DFT results

Pd$_{2}$ZrSi$_{2}$ in I4/mmm | LDA (VWN) | mean density of states in a window of roughly ±0.2 eV centred on E$_{F}$: 0.537 states/eV per atom
TiS in P4/nmm | GGA-PBE | mean density of states in a window of roughly ±0.2 eV centred on E$_{F}$: 0.863 states/eV per atom | mean carrier speed at the Fermi energy: 3.533 10⁵ m/s
Ga$_{2}$La in P6/mmm, cell parameters taken from YGa$_{2}$ | r2SCAN meta-GGA | mean density of states in a window of roughly ±0.2 eV centred on E$_{F}$: 0.493 states/eV per atom | mean carrier speed at the Fermi energy: 4.787 10⁵ m/s | direction-averaged Drude plasma frequency: 3.979 eV | basal-plane Drude plasma energy ħω_p: 4.271 eV | c-axis unscreened plasma energy: 3.319 eV | direction-averaged ρλ: 17.82 10⁻¹⁶ Ω m²
TiAl3-type Ga$_{3}$Nb, cell parameters taken from NbAl$_{3}$ | GGA-PBEsol | mean density of states in a window of roughly ±0.2 eV centred on E$_{F}$: 0.161 states/eV per atom | mean carrier speed at the Fermi energy: 3.393 10⁵ m/s
LaI$_{2}$ in Fm$\bar{3}$m | r2SCAN meta-GGA | mean density of states in a window of roughly ±0.2 eV centred on E$_{F}$: 1.938 states/eV per atom | mean carrier speed at the Fermi energy: 1.342 10⁵ m/s | direction-averaged Drude plasma frequency: 2.075 eV | direction-averaged ρλ: 14.85 10⁻¹⁶ Ω m²
LaNi2B2C in I4/mmm | r2SCAN meta-GGA | mean density of states in a window of roughly ±0.2 eV centred on E$_{F}$: 0.359 states/eV per atom | direction-averaged Drude plasma frequency: 4.577 eV | basal-plane Drude plasma energy ħω_p: 4.921 eV | c-axis unscreened plasma energy: 3.796 eV | direction-averaged ρλ: 12.35 10⁻¹⁶ Ω m² | (ρλ)_ab: 10.30 10⁻¹⁶ Ω m²
Hf$_{2}$Si in I4/mcm | GGA-PBEsol | mean density of states in a window of roughly ±0.2 eV centred on E$_{F}$: 0.410 states/eV per atom | Voigt–Reuss–Hill shear modulus: 105.7 GPa | Young's modulus (Voigt–Reuss–Hill average): 257.0 GPa | c$_{11}$: 269.5 GPa | c$_{12}$: 95.57 GPa | c$_{13}$: 85.16 GPa
beta-MoB in Cmcm | GGA-PBE | mean density of states in a window of roughly ±0.2 eV centred on E$_{F}$: 0.446 states/eV per atom | mean carrier speed at the Fermi energy: 5.778 10⁵ m/s
rhombohedral Sb in R$\bar{3}$m, +2% equibiaxial strain in (10$\bar{1}$0) | GGA-PBEsol (remark: doubtful) | mean density of states in a window of roughly ±0.2 eV centred on E$_{F}$: 0.089 states/eV per atom | direction-averaged Drude plasma frequency: 2.616 eV | direction-averaged ρλ: 65.37 10⁻¹⁶ Ω m²
AlCuRh$_{2}$ in P4/mmm, cell parameters taken from Pt$_{2}$CuAl | r2SCAN meta-GGA | mean density of states in a window of roughly ±0.2 eV centred on E$_{F}$: 1.149 states/eV per atom | mean carrier speed at the Fermi energy: 2.846 10⁵ m/s
Ga$_{2}$CoRu in P4/mmm | GGA-PBE | mean density of states in a window of roughly ±0.2 eV centred on E$_{F}$: 0.611 states/eV per atom | mean carrier speed at the Fermi energy: 3.484 10⁵ m/s | Voigt–Reuss–Hill shear modulus: 86.77 GPa | Young's modulus (Voigt–Reuss–Hill average): 226.1 GPa | c$_{11}$: 277.4 GPa | c$_{12}$: 143.2 GPa
ordered Nb$_{0.5}$Ta$_{0.5}$N in P$\bar{3}$m1 | AM05 | mean density of states in a window of roughly ±0.2 eV centred on E$_{F}$: 0.280 states/eV per atom | mean carrier speed at the Fermi energy: 4.470 10⁵ m/s
Cu3Au-type Cu$_{3}$Pt, -1.2% strain applied along the [001] axis | RPBE | mean density of states in a window of roughly ±0.2 eV centred on E$_{F}$: 0.393 states/eV per atom | mean carrier speed at the Fermi energy: 5.788 10⁵ m/s | strain energy E$_{s}$: 0.612 meV per atom | σ (uniaxial, tension positive): -1.201 GPa
WAs$_{2}$ in C2/m | DFT-LDA | mean density of states in a window of roughly ±0.2 eV centred on E$_{F}$: 0.381 states/eV per atom
SnCu$_{2}$In in P$\bar{6}$m2 | GGA-PBE | mean density of states in a window of roughly ±0.2 eV centred on E$_{F}$: 0.357 states/eV per atom | mean carrier speed at the Fermi energy: 10.42 10⁵ m/s
AlPtLi$_{2}$ in F$\bar{4}$3m | r2SCAN meta-GGA | mean density of states in a window of roughly ±0.2 eV centred on E$_{F}$: 0.327 states/eV per atom | mean carrier speed at the Fermi energy: 9.069 10⁵ m/s
CuAu-type BiNa | r2SCAN meta-GGA (remark: doubtful: the k-mesh, or the interpolation on it, may be too coarse) | mean density of states in a window of roughly ±0.2 eV centred on E$_{F}$: 0.358 states/eV per atom
Co$_{2}$RhW in P4/mmm, cell parameters taken from TaRhCo$_{2}$ | GGA-PBE | mean density of states in a window of roughly ±0.2 eV centred on E$_{F}$: 0.604 states/eV per atom | mean carrier speed at the Fermi energy: 3.003 10⁵ m/s | spin polarisation of the electronic states near the Fermi level: -16.66 % | largest atomic spin magnetic moment: 0.441 Bohr magnetons
L12 Al$_{3}$Sc in Pm$\bar{3}$m | GGA-PBE | mean density of states in a window of roughly ±0.2 eV centred on E$_{F}$: 0.328 states/eV per atom | mean carrier speed at the Fermi energy: 7.307 10⁵ m/s | Voigt–Reuss–Hill shear modulus: 68.03 GPa | Young's modulus (Voigt–Reuss–Hill average): 161.8 GPa | c$_{11}$: 174.8 GPa | c$_{12}$: 42.78 GPa; vs measured: shear modulus = 68 GPa (L1_2, 298 K), Young's modulus = 166 GPa (295 K)
AgAu2 in I4/mcm | GGA-PBEsol | mean density of states in a window of roughly ±0.2 eV centred on E$_{F}$: 0.304 states/eV per atom
fcc Ir, P = 2.5 GPa | GGA-PBEsol | mean density of states in a window of roughly ±0.2 eV centred on E$_{F}$: 0.884 states/eV per atom | mean carrier speed at the Fermi energy: 8.095 10⁵ m/s | direction-averaged Drude plasma frequency: 10.81 eV | direction-averaged ρλ: 3.659 10⁻¹⁶ Ω m²; vs measured: Ir (Fm-3m): product of resistivity and mean free path = 3.8 10⁻¹⁶ Ω m² (film, 295 K, by Fuchs' model, Fuchs-Sondheimer fit of resistivity against thickness)
RuTaAl2 in I4/mmm, on the lattice of TiTaAl2 | GGA-PBE | mean density of states in a window of roughly ±0.2 eV centred on E$_{F}$: 1.012 states/eV per atom | mean carrier speed at the Fermi energy: 3.880 10⁵ m/s
ThCr2Si2-type Ru$_{2}$BaAs$_{2}$ | SCAN | mean density of states in a window of roughly ±0.2 eV centred on E$_{F}$: 0.332 states/eV per atom
Ti in Fm$\bar{3}$m | DFT-LDA | mean density of states in a window of roughly ±0.2 eV centred on E$_{F}$: 1.583 states/eV per atom | mean carrier speed at the Fermi energy: 3.779 10⁵ m/s | direction-averaged Drude plasma frequency: 6.380 eV | direction-averaged ρλ: 4.943 10⁻¹⁶ Ω m²; vs measured: Ti (P63/mmc): plasma energy = 2.52 eV (Drude fit by eye to infrared optical constants)